At the PBEsol level, AlBN2 (P-4m2) (+3% biaxial strain in the (110) plane, other dimensions held) shows a calculated electronic band gap of 2.39 eV. At the r2SCAN level, Ge2Si (No. 139) (initial structure: MoSi2 type) shows a ΔEf of 0.62 eV per atom. At the HSE06 level, HgBe4S2Te3 (No. 160) shows a calculated electronic band gap of 0.56 eV. According to PBEsol, Sc2Al2B3N7 (No. 44) (in the Ga2Al2B3N7 lattice) has an electron effective mass m* of 0.47 mₑ. At the PBEsol+DMFT level, Mn2IrIn (F-43m) shows a maximum dynamically screened moment of a d shell in the paramagnetic state of 3.629 μB and a largest instantaneous d-shell magnetic moment of 3.782 μB. According to r2SCAN, VSiC2 (No. 156) (-0.5% uniaxial strain parallel to [11-20]) has an average transverse strain of 0.124 %. According to r2SCAN+rVV10, C12H20CoN2O12 (No. 12) (under 1 GPa pressure) has a volume of 8.5 A^3/atom. As measured, C12H20CoN2O12 (C2/m) at ambient pressure has a volume of 9.18 Å³/atom (293 K, diffraction). According to r2SCAN, Pt5Sn2 (P4/mmm) (-1% uniaxial strain along [110]) has an a of 4.001 Å, a c of 7.649 Å, a ρ_calc of 16.45 g/cc, a mean nearest-neighbour (NN) spacing of 2.735 Å, a distance from tin to the closest atom in its first coordination shell of 2.704 Å and a longest Sn bond length in the first coordination shell of 2.844 Å.